DFT results

Zn2FeAlTi2P6O24 in R3; r²SCAN+U; calculated least direct gap 2.87 eV
AlAs; HSE06; calculated least direct gap 2.88 eV [measured: smallest direct gap 3.02 eV]
ScSeBr in Pmmn; HSE06; calculated least direct gap 2.38 eV; calculated band gap with spin-orbit coupling 2.23 eV
PbBa2O3 in P-1; HSE06; calculated least direct gap 3.72 eV; calculated band gap with spin-orbit coupling 3.61 eV
monoclinic Cu2GeS3; HSE06; calculated least direct gap 1.24 eV [measured: band gap 1.59 eV (exciton photoluminescence)]
InCs4I5 in I4; HSE06; calculated least direct gap 3.69 eV
In3ScO6 in Ia-3; HSE06; calculated least direct gap 3.60 eV
In6IrO12 in R-3; r²SCAN; calculated least direct gap 0.89 eV
AlHg2CuTe4 in Pmn2_1; HSE06; calculated least direct gap 1.01 eV; calculated band gap with spin-orbit coupling 0.77 eV
CdSrO2 in Pnma; HSE06; calculated least direct gap 2.10 eV; calculated band gap with spin-orbit coupling 2.01 eV
Pt3P2S8 in P-3m1; HSE06; calculated least direct gap 3.27 eV; calculated band gap with spin-orbit coupling 3.07 eV; density 4.31 g/cm³; energy above competing phases -13 meV/atom
ScAgSe2 in P2_12_12_1; HSE06; calculated least direct gap 1.60 eV
half-Heusler BiPdY; r²SCAN; calculated least direct gap 0.18 eV [measured: band gap 0.1 eV (4.6 K, scanning tunnelling spectroscopy)]
Pt3Ca2O8 in R-3m; HSE06; calculated least direct gap 3.09 eV; calculated band gap with spin-orbit coupling 2.98 eV
Bi5CsS8 in C2/m; HSE06; calculated least direct gap 1.77 eV; calculated band gap with spin-orbit coupling 1.02 eV; density 5.76 g/cm³; energy above competing phases 21 meV/atom
GaSiTe in R-3m; HSE06; calculated least direct gap 1.89 eV; calculated band gap with spin-orbit coupling 1.48 eV; density 4.39 g/cm³; energy above competing phases 31 meV/atom
ZrCuSiAs-type LaZnAsO in P4/nmm; HSE06; calculated least direct gap 1.31 eV [measured: band gap 1.5 eV (tetragonal ZrCuSiAs-type, quoted from earlier work)]
WCaO4 in P2/c; HSE06; calculated least direct gap 5.13 eV; calculated band gap with spin-orbit coupling 4.95 eV
AuPO4 in C2/c; HSE06; calculated least direct gap 3.56 eV
PtC2O4N3H8Cl2 in P-1; HSE06; calculated least direct gap 4.25 eV; calculated band gap with spin-orbit coupling 4.23 eV
InGeTe3 in R-3; HSE06; calculated least direct gap 1.28 eV; calculated band gap with spin-orbit coupling 0.95 eV
CaBaGe in Pnma; r²SCAN+rVV10; calculated least direct gap 0.43 eV
Mg2CrN3 in Cmc21; HSE06; calculated least direct gap 1.76 eV
Bi2CaS4 in R-3m; HSE06+D3; calculated least direct gap 1.71 eV; calculated band gap with spin-orbit coupling 0.95 eV; density 5.77 g/cm³; energy above competing phases 51 meV/atom
PbAlO4B in Pnma; HSE06; calculated least direct gap 4.29 eV; density 6.27 g/cm³; energy above competing phases -17 meV/atom
Fe2GeO5 in P-1; HSE06; calculated least direct gap 3.25 eV
InGeS3 in P-31m; HSE06+D3; calculated least direct gap 2.76 eV; calculated band gap with spin-orbit coupling 1.92 eV; density 4.39 g/cm³; energy above competing phases 8 meV/atom
delafossite InAgO2 in R-3m; HSE06; calculated least direct gap 2.54 eV; calculated band gap with spin-orbit coupling 1.62 eV; density 7.14 g/cm³; energy above competing phases -30 meV/atom [measured: smallest direct gap 3.0 eV (3-layer polytype, powder, diffuse reflectance), band gap 2.0 eV]
CdCu2SiTe3Se in Cm; HSE06; calculated least direct gap 1.27 eV
WSiO5 in C2/c; HSE06; calculated least direct gap 3.86 eV
Mn2V3O8 in Pca21; r²SCAN+U; calculated least direct gap 0.71 eV
Mo3S7Cl4 in P2_1/c; HSE06; calculated least direct gap 2.73 eV